Computed values

Task: estimate the r²SCAN result for a (104)-oriented tetragonal Al₂Pd₂La surface (P4/nmm).
Answer: E_surf 1.32 J m-2

Q: What does r²SCAN+U give for Cu2NiTeO6 (I212121)?
A: The maximum local moment m_max is 1.68 μ_B, the saturation magnetization is 0.11 T and the energy of the lowest non-ferromagnetic order relative to the ferromagnetic state is -10 meV per magnetic atom.

Task: estimate the r²SCAN result for a (101̄1)-oriented trigonal Ca₂SrSb₂ surface (P3̄m1).
Answer: ionization potential (IP) 3.57 eV

Q: What does r²SCAN+U give for monoclinic Mn₄O₉P₂ (P2₁/c)?
A: The formation energy from the elements is -2.37 eV/atom.

Task: estimate the diffusion Monte Carlo on cohesion (with LDA's fixed nodes) result for trigonal MgBaO₂ (P3₁21).
Answer: DMC atomization energy per atom 5.02 eV/atom

Q: What does r²SCAN give for rhombohedral Bi₆SbO₁₂ (R3̄)?
A: The net magnetization is 0.00 Bohr magnetons per atom.

Task: estimate the r²SCAN result for La2Al17 (R-3m).
Answer: bulk modulus K 81 GPa

Q: What does PBEsol+DMFT at 600 K with a fixed double counting, paramagnetic give for L12 Ni₃Co (double counting: fixed, bands: pbesol, kelvin: 600)?
A: The Eg (DMFT, paramagnetic) is 0.0 eV, the mass enhancement m*/m from DFT+DMFT is 2.57, the DMFT electronic specific heat coefficient per formula unit is 91.8 mJ/(mol K²), the largest persistent on-site moment along one axis in the paramagnetic DMFT solution is 1.33 μ_B and the highest DMFT-calculated instantaneous local moment along the quantization axis is 1.77 μ_B.

Task: estimate the r²SCAN+rVV10 result for tetragonal Bi₂Ag₂La (P4/nmm).
Answer: formation energy from the elements -0.33 eV/atom

Q: What does r²SCAN+rVV10 give for a (101̄7)-oriented rhombohedral InSbSe₂ surface (R3̄m)?
A: The work function φ is 4.07 eV.

Q: What does r²SCAN give for orthorhombic Zn₂NiAc (Cmcm)?
A: The net magnetization is 0.00 Bohr magnetons per atom.

Q: What does HSE06 give for monoclinic Sn₃Ca₂O₈ (C2/m)?
A: The calculated VBM–CBM gap is 4.32 eV.

Q: What does r²SCAN+U give for 1T-NiLi₂O₂?
A: The D_calc is 4.18 g/cm^3 and the energy above the convex hull of competing phases is 0 meV per atom.

Q: What does HSE06 give for hexagonal Al₂CaO₄ (P6₃)?
A: The calculated minimum direct energy gap is 5.99 eV.

Task: estimate the r²SCAN+U result for La2Mo3O12 (C2/c).
Answer: net magnetization 0.00 Bohr magnetons per atom

Task: estimate the r²SCAN result for BaY2ZnO5 (Pnma).
Answer: bulk modulus K 138 GPa

Q: What does HSE06 give for monoclinic YLa₃O₆ (Cm)?
A: The calculated VBM–CBM gap is 4.89 eV.

Task: estimate the r²SCAN result for monoclinic CaTe₃O₈ (C2/c).
Answer: net magnetization 0.00 Bohr magnetons per atom

Experiment gives ZnS0.2Se0.8 (P63mc) a band gap of 2.84 eV (nanostructure, UV-vis absorption edge).
Q: What does HSE06 give for Zn5Se4S (I-4)?
A: The calculated minimum direct energy gap is 2.50 eV, the calculated SOC-corrected band gap is 2.37 eV, the D_calc is 4.99 g/cm^3 and the energy above the convex hull of competing phases is 5 meV per atom.

Q: What does r²SCAN+U give for laihunite (Fe₃Si₂O₈)?
A: The shear modulus μ is 68.3 GPa and the E is 175 GPa.

Task: estimate the r²SCAN+DMFT at 600 K with a fixed double counting, paramagnetic result for tetragonal CoMn₃Pr₂Ge₄ (P4̄m2) (double counting: fixed, kelvin: 600) (remark: 4f levels left out; 4f moments left out).
Answer: Eg (DMFT, paramagnetic) 0.0 eV, largest persistent on-site moment along one axis in the paramagnetic DMFT solution 3.23 μ_B and highest DMFT-calculated instantaneous local moment along the quantization axis 3.47 μ_B

Task: estimate the r²SCAN result for trigonal AlSiCN (P3m1) (spin polarization neglected).
Answer: calculated minimum direct energy gap 0.84 eV

Q: What does derived from G0W0@HSE06 give for monoclinic Sn₄S₅ (C2/m) (start: HSE06)?
A: The ΔEg (G₀W₀ − HSE06) is 0.40 eV.

Q: What does r²SCAN give for hexagonal CuY₃SiS₇ (P6₃)?
A: The V/N is 20.1 Å^3/atom.

Task: estimate the r²SCAN result for Lu2Ni2Al (Immm).
Answer: formation energy from the elements -0.58 eV/atom

Q: What does r²SCAN give for a (111)-oriented A15 PtNb₃ surface?
A: The E_surf is 2.57 J m-2.

Q: What does r²SCAN give for Ti2MoCu (P4/mmm)?
A: The net magnetization is 0.00 Bohr magnetons per atom.

Task: estimate the r²SCAN result for a (001)-oriented monoclinic NbAlO₄ surface (C2/m).
Answer: ionization potential (IP) 7.15 eV

Q: What does G0W0 with spin-orbit coupling give for monoclinic SnHgAg₂Te₃S (Cm)?
A: The calculated VBM–CBM gap is 0.29 eV.

Task: estimate the rev-vdW-DF2 result for GaAsS3 (Cmc21).
Answer: net magnetization 0.00 Bohr magnetons per atom

Q: What does r²SCAN+rVV10 give for the (110) surface of C15H8O2NF3 (Cc)?
A: The E_surf is 0.15 J m-2.

When PtTe (R-3m) is measured, the volume is 22.65 Å³/atom (diffraction).
Q: What does r²SCAN+D4 give for rhombohedral PtTe (R3̄m)?
A: The V/N is 23.0 Å^3/atom.